Computed values

## monoclinic HfTiSe$_{4}$ [P2/m], tantalum incorporated on the titanium sublattice (Ta$_{Ti}$), 1 out of 4
LDA results
average DOS within approximately ±0.4 eV of the Fermi level: 0.365 states/eV per atom

## (11$\bar{2}$0) trigonal Hf$_{2}$Ta$_{2}$CN$_{3}$ surface [P$\bar{3}$m1], film thickness 7.7 Å
r2SCAN results
average DOS within approximately ±0.2 eV of the Fermi level: 0.443 states/eV per atom

## Ba2CrO3F [P4/nmm], neutral Ba vacancy (next to 5 F and 4 O), 28-atom cell
r2SCAN results
total spin moment m$_{s}$ of the cell: 10 μB
largest atomic spin magnetic moment: 2.347 μB

## monoclinic Ga$_{4}$P$_{2}$SbAs [Pm]
HSE06 results
mean nearest-neighbour (NN) distance of antimony for a coordination number of 4: 2.590 Å
mean nearest-neighbour (NN) distance of arsenic for a coordination number of 4: 2.482 Å

## cubic Ti$_{4}$Ni$_{3}$PtGe$_{4}$ [P$\bar{4}$3m]
r2SCAN results
bulk modulus B$_{0}$: 161 GPa

## tetragonal Sc$_{3}$ZrGa$_{12}$ [P4/mmm]
r2SCAN results
average DOS within approximately ±0.4 eV of the Fermi level: 0.341 states/eV per atom

## (100) tetragonal USiS surface [P4/nmm], film thickness 9.3 Å
r2SCAN results
electron work function: 3.6 eV

## HfFe4Ge6 [I-42m]
r2SCAN results
formation energy from the elements: 0.0 eV atom⁻¹

## (10$\bar{1}$0) hexagonal Mg$_{6}$MnGa$_{2}$ surface [P$\bar{6}$2m], film thickness 13.9 Å
vdW-DF-cx results
remark: not the ground state
average DOS within approximately ±0.2 eV of the Fermi level: 0.637 states/eV per atom
largest atomic spin magnetic moment: 3.469 μB

## trigonal Mg$_{3}$Cu$_{2}$Zn$_{2}$P$_{4}$ [P$\bar{3}$m1], neutral vacant phosphorus site (Va$_{P}$) (7-fold site), simulation box of 33 atoms
HSE06 results
average DOS within approximately ±0.4 eV of the Fermi level: 0.122 states/eV per atom

## pyrite-type MgSe2 [Pa-3], I substituting for Se, 1 in 16
r2SCAN results
calculated maximum gap around the Fermi energy: 0.808 eV
calculated energy gap between occupied and unoccupied states: 0.808 eV

## YScIr [P-62m]
r2SCAN results
formation energy from the elements: -0.8 eV atom⁻¹

## K4HClBr2 [P2/m], O substituting for Cl, 1 in 4
r2SCAN results
remark: doubtful: differences from other cells or methods may come from unequal k-meshes, smearings or other settings
largest atomic spin magnetic moment: 0.968 μB

## (110) fluorite-type PtSn$_{2}$ surface, film thickness 11.4 Å
LDA results
remark: doubtful: it includes the strain energy of another functional's geometry
surface formation energy: 0.8 J m-2

## tetragonal TaMo [P4/nmm]
LDA results
average DOS within approximately ±0.2 eV of the Fermi level: 0.657 states/eV per atom

## trigonal SnPtS$_{4}$ [P3m1], neutral tin interstitial (Sn$_{i}$), 24-atom simulation cell, with respect to the elemental phases
rev-vdW-DF2 results
formation energy E$_{f}$: 0.9 eV

## TiTaW2Co12 [Amm2], neutral W vacancy (site 1 of 2), 32-atom cell, from the pure elements
r2SCAN results
remark: doubtful: the cells may be in different spin or electronic states, so their differences needn't come from the stated change
formation energy E$_{f}$: 1.5 eV

## monoclinic TeAsI [P2$_{1}$/m]
HISS+SOC results
calculated bandgap energy: 1.4 eV

## (110) tetragonal V$_{8}$Au surface [I4/mmm], film thickness 6.3 Å
r2SCAN+SOC results
average DOS within approximately ±0.2 eV of the Fermi level: 1.534 states/eV per atom

## hexagonal delafossite ScCuO$_{2}$, chromium incorporated on the scandium sublattice (Cr$_{Sc}$), with 25% chromium
r2SCAN results
total spin moment m$_{s}$ of the cell: 3 μB
largest atomic spin magnetic moment: 2.680 μB

## tetragonal Be$_{2}$SSe [P$\bar{4}$m2], arsenic incorporated on the sulfur sublattice (As$_{S}$), with 25% arsenic
GAM results
calculated maximum gap around the Fermi energy: 1.782 eV
calculated energy gap between occupied and unoccupied states: 0.000 eV

## CrPd2O6, neutral O vacancy (next to 1 Cr and 2 Pd) in a sheet, 27-atom cell
TASK results
remark: doubtful: the run may have ended in a false, metastable or unconverged electronic or spin state
VBM depth below vacuum: 7.3 eV

## GaAlAs2 [P-3m1]
SCAN+rVV10 results
average DOS within approximately ±0.2 eV of the Fermi level: 0.345 states/eV per atom
mean magnitude of the group velocity on the Fermi surface: 7.270 10⁵ m/s

## B2 CoAl [Pm-3m], Pb substituting for Al, 1 in 16
BEEF-vdW results
average DOS within approximately ±0.4 eV of the Fermi level: 0.613 states/eV per atom

## rhombohedral Mg$_{2}$PtGaO$_{6}$ [R3], silicon incorporated on the gallium sublattice (Si$_{Ga}$), 1 out of 4
HSEsol results
average DOS within approximately ±0.4 eV of the Fermi level: 0.271 states/eV per atom

## Cd2ZnSe3 [P31m]
r2SCAN results
calculated bandgap energy: 1.2 eV
measured: Cd2ZnSe3 (alloy, P63mc): band gap = 1.99 eV (295 K, photoluminescence)

## cubic Mo$_{6}$RhPb [Pm$\bar{3}$]
r2SCAN results
atomic volume: 16 A^3/atom

## MnNi$_{2}$, (001)-oriented film, ~11 Å thick ({100} of the parent cubic lattice)
r2SCAN results
average DOS within approximately ±0.2 eV of the Fermi level: 0.658 states/eV per atom
spin polarization P close to the Fermi level: -59.13 %
largest atomic spin magnetic moment: 4.007 μB

## LuFe4B [P6/mmm], neutral Lu-on-Fe antisite (12-fold site), 36-atom cell, from the pure elements
PBEsol results
formation energy E$_{f}$: 2.4 eV

## Cs2SnCl4Br2 [I4/mmm]
r2SCAN+SOC results
orientationally averaged effective hole mass (harmonic average): 1.714 m_e

## (100) tetragonal Ba$_{2}$MnO$_{4}$ surface [I4/mmm], film thickness 9.8 Å
PBEsol results
remark: not the ground state
total magnetic moment per atom: 0.4 μ_B/atom

## RuRh3, (100) film, about 8 Å thick
HSE06 results
electron work function: 5.2 eV